## strontium bismuth tantalum oxide Sr2BiTaO6 (Pmm2), at the lattice parameters of Ca2BiTaO6
TPSS results
theoretical band-gap energy: 1.75 eV

## Au2SbBi (P4/mmm)
GGA-PBEsol results
DOS near E_F (about ±0.2 eV): 0.484 states/eV per atom
mean Fermi velocity ⟨v_F⟩: 8.810 10⁵ m/s

## Ba2ZnOsO6 (Fm-3m)
r²SCAN results
DOS near E_F (about ±0.2 eV): 0.460 states/eV per atom
spin polarisation in the vicinity of the Fermi level: 100 %
largest local spin magnetic moment μ_spin: 1.381 μ_B

## Al2 P1 Sb1 (P3m1), uniaxial [11-20] strain of -1.5%, laterally clamped
r²SCAN results
remark: without LO-TO splitting
ω_max(Γ): 421 cm-1

## alpha-Si3N4 (P31c), ε_[11-20] = +2.4%, uniaxial
PBE0@PBE results
theoretical band-gap energy: 6.53 eV
lab value: unstrained Si3N4 (P31c): optical gap = 5.6 eV (powder, diffuse reflectance edge)

## hcp La (P63/mmc)
optB88-vdW results
remark: doubtful
mean Fermi velocity ⟨v_F⟩: 3.017 10⁵ m/s

## Ge1 N4 Sn1 Zn2 (Pc), -1.5% (010) biaxial strain, out-of-plane dimension fixed
PET-OMat-S (machine-learned potential) results
strain energy: 6.428 meV per atom
average in-plane stress (tensile positive): -5.482 GPa

## magnesium mercury oxide MgHgO2 (Pmn21)
SevenNet-0 (machine-learned potential) results
volume per atom: 15.0 Å³/atom

## B1 In1 N2 (Pmm2)
LAK results
remark: doubtful: it includes the strain energy of another functional's geometry
E_f: -0.07 eV atom⁻¹

## tin lead zirconium oxide SnPbZr2O6 (Pmm2)
DFT-LDA results
volume per atom: 14.0 Å³/atom

## indium bismuth sulfide InBiS2 (P-6m2)
r²SCAN results
volume per atom: 28.8 Å³/atom

## As2 Ge2 Te5 (P-3m1)
GW (G0W0 from PBEsol) results
theoretical band-gap energy: 0.38 eV